Calculations on FeTiO3 [P1] with r²SCAN+U+rVV10 yield a highest magnetic moment on any atom of 3.40 μB, a net magnetization of 0.66 T and a lowest energy among non-FM spin configurations, referenced to FM of -14 meV per magnetic atom. Experiment gives FeTiO3 (R-3) an ordered moment of 4 μB (for Fe, approximate, neutron diffraction). With r²SCAN+U, we obtain for Sr2CoO3Cl [P2/c] a highest magnetic moment on any atom of 2.82 μB, a net magnetization of 0.00 T and a lowest energy among non-FM spin configurations, referenced to FM of -176 meV per magnetic atom. As measured, Sr2CoO3Cl (P4/nmm) has an ordered moment of 2.82 μB (for Co, at 3 K, by neutron diffraction, on a powder). Calculations on ThSbN [I41/amd] with r2SCAN yield a highest magnetic moment on any atom of 0.03 μB, a net magnetization of 0.02 T and an absolute DOS spin polarization at EF of 43 %. Calculations on ScTiCrB6 [Pmma] with PBE yield a highest magnetic moment on any atom of 0.84 μB, a net magnetization of 0.00 T, an absolute DOS spin polarization at EF of 0.0 % and a lowest energy among non-FM spin configurations, referenced to FM of -3 meV per magnetic atom. With r²SCAN+U, we obtain for Ca3Fe2O5 [P1] a highest magnetic moment on any atom of 3.42 μB, a net magnetization of 0.38 T and a lowest energy among non-FM spin configurations, referenced to FM of -9 meV per magnetic atom. With r²SCAN+U, we obtain for Mg2FeRuO6 [R32] a highest magnetic moment on any atom of 3.90 μB, a net magnetization of 0.00 T and a lowest energy among non-FM spin configurations, referenced to FM of -176 meV per magnetic atom. Calculations on Gd2O2(CO3) [Cmcm] with r2SCAN yield a highest magnetic moment on any atom of 6.87 μB, a net magnetization of 0.00 T and a lowest energy among non-FM spin configurations, referenced to FM of -3 meV per magnetic atom. Calculations on CeIrSi3 [I4mm] with r2SCAN yield a highest magnetic moment on any atom of 0.84 μB and an absolute DOS spin polarization at EF of 20 %. Calculations on Mn2Ni4CuSb [I4/mmm] with r2SCAN yield a highest magnetic moment on any atom of 3.80 μB, a net magnetization of 1.14 T, an absolute DOS spin polarization at EF of 44 % and a lowest energy among non-FM spin configurations, referenced to FM of 15 meV per magnetic atom. Calculations on MoKrI3 [P-31m] with r²SCAN+rVV10 yield a highest magnetic moment on any atom of 2.28 μB, a net magnetization of 0.00 T and a lowest energy among non-FM spin configurations, referenced to FM of -10 meV per magnetic atom. With r2SCAN, we obtain for Zr4CoP [P4/mcc] (remark: the magnetic order is undecided) a highest magnetic moment on any atom of 0.28 μB, a net magnetization of 0.01 T, an absolute DOS spin polarization at EF of 1 % and a lowest energy among non-FM spin configurations, referenced to FM of 2 meV per magnetic atom. Calculations on GdNiSi [Pnma] with r2SCAN yield a highest magnetic moment on any atom of 7.06 μB, a net magnetization of 0.00 T, an absolute DOS spin polarization at EF of 0.0 % and a lowest energy among non-FM spin configurations, referenced to FM of -4 meV per magnetic atom. Calculations on Gd2MgTe4 [P-3m1] with r2SCAN yield a highest magnetic moment on any atom of 7.03 μB, a net magnetization of 0.32 T and a lowest energy among non-FM spin configurations, referenced to FM of -1 meV per magnetic atom. Calculations on Li2SrEuP2 [P-3m1] with r2SCAN yield a highest magnetic moment on any atom of 6.86 μB, a net magnetization of 0.63 T, an absolute DOS spin polarization at EF of 100 % and a lowest energy among non-FM spin configurations, referenced to FM of 2 meV per magnetic atom. With PBE, we obtain for antiperovskite Co3CuN a highest magnetic moment on any atom of 1.31 μB, a net magnetization of 0.95 T, an absolute DOS spin polarization at EF of 77 % and a lowest energy among non-FM spin configurations, referenced to FM of 40 meV per magnetic atom. Calculations on Mn2Co2As3S [Pm] with PBE yield a highest magnetic moment on any atom of 1.64 μB, a net magnetization of 0.00 T, an absolute DOS spin polarization at EF of 12 % and a lowest energy among non-FM spin configurations, referenced to FM of -32 meV per magnetic atom. Calculations on KMn2ScS4 [P-3m1] with r2SCAN yield a highest magnetic moment on any atom of 4.13 μB, a net magnetization of 0.00 T and a lowest energy among non-FM spin configurations, referenced to FM of -119 meV per magnetic atom. With r2SCAN, we obtain for ScRh2Al3 [P4/mmm] (remark: the magnetic order is undecided) a highest magnetic moment on any atom of 0.32 μB, a net magnetization of 0.07 T, an absolute DOS spin polarization at EF of 6 % and a lowest energy among non-FM spin configurations, referenced to FM of -2 meV per magnetic atom. With r2SCAN, we obtain for NaCuCl3 [Pnma] a highest magnetic moment on any atom of 0.50 μB, a net magnetization of 0.00 T and a lowest energy among non-FM spin configurations, referenced to FM of -78 meV per magnetic atom. Calculations on SrMnSi2O6 [C2] with r²SCAN+U yield a highest magnetic moment on any atom of 4.21 μB, a net magnetization of 0.00 T and a lowest energy among non-FM spin configurations, referenced to FM of -14 meV per magnetic atom. With r2SCAN, we obtain for LiMnZnSb2 [I212121] a highest magnetic moment on any atom of 4.05 μB, a net magnetization of 0.39 T, an absolute DOS spin polarization at EF of 100 % and a lowest energy among non-FM spin configurations, referenced to FM of 97 meV per magnetic atom. With r²SCAN+rVV10, we obtain for PaAsTe [I4/mmm] a highest magnetic moment on any atom of 0.45 μB, a net magnetization of 0.00 T, an absolute DOS spin polarization at EF of 0.0 % and a lowest energy among non-FM spin configurations, referenced to FM of -8 meV per magnetic atom. Calculations on Ta4V2N3 [C2/m] with r2SCAN yield a highest magnetic moment on any atom of 0.65 μB, a net magnetization of 0.00 T, an absolute DOS spin polarization at EF of 0.0 % and a lowest energy among non-FM spin configurations, referenced to FM of -16 meV per magnetic atom. Calculations on BaCoF4 [I41/a] with PBE+U yield a highest magnetic moment on any atom of 2.53 μB, a net magnetization of 0.00 T and a lowest energy among non-FM spin configurations, referenced to FM of -1 meV per magnetic atom. Experiment gives BaCoF4 (Cmc21) an ordered moment of 3.4 μB (for Co, 4.7 K). With r²SCAN+U, we obtain for Cs2InCrCl6 [Fm-3m] a highest magnetic moment on any atom of 2.88 μB, a net magnetization of 0.00 T and a lowest energy among non-FM spin configurations, referenced to FM of -19 meV per magnetic atom. With r2SCAN, we obtain for Ca2RhO4 [Pbam] (remark: the magnetic order is undecided) a highest magnetic moment on any atom of 0.53 μB, a net magnetization of 0.14 T, an absolute DOS spin polarization at EF of 100 % and a lowest energy among non-FM spin configurations, referenced to FM of 0.0 meV per magnetic atom. With r2SCAN, we obtain for Mg2Co12P7 [P-6] a highest magnetic moment on any atom of 0.99 μB, a net magnetization of 0.20 T, an absolute DOS spin polarization at EF of 26 % and a lowest energy among non-FM spin configurations, referenced to FM of 18 meV per magnetic atom. Calculations on LuNi4Bi [F-43m] with r2SCAN yield a highest magnetic moment on any atom of 0.48 μB, a net magnetization of 0.23 T, an absolute DOS spin polarization at EF of 24 % and a lowest energy among non-FM spin configurations, referenced to FM of 5 meV per magnetic atom. With r2SCAN, we obtain for NaInCr4Te8 [F-43m] a highest magnetic moment on any atom of 3.21 μB, a net magnetization of 0.34 T and a lowest energy among non-FM spin configurations, referenced to FM of 7.8 meV per magnetic atom. With r²SCAN+rVV10, we obtain for Rb2TaF6 [I4/mmm] (remark: the magnetic order is undecided) a highest magnetic moment on any atom of 0.38 μB, a net magnetization of 0.00 T and a lowest energy among non-FM spin configurations, referenced to FM of -1 meV per magnetic atom. Calculations on CsNiF3 [Pm-3m] with r²SCAN+U yield a highest magnetic moment on any atom of 1.77 μB, a net magnetization of 0.00 T and a lowest energy among non-FM spin configurations, referenced to FM of -50 meV per magnetic atom. Experiment gives CsNiF3 (P63/mmc) an ordered moment of 2.26 μB (for Ni, neutron diffraction). Experiment gives CsNiF3 (phase not stated) a saturation moment per atom of 0.12 μB (4.2 K, not the form ordering near 2.7 K). Calculations on CoTcO4 [Cmmm] with r²SCAN+U+rVV10 yield a highest magnetic moment on any atom of 2.49 μB and an absolute DOS spin polarization at EF of 100 %.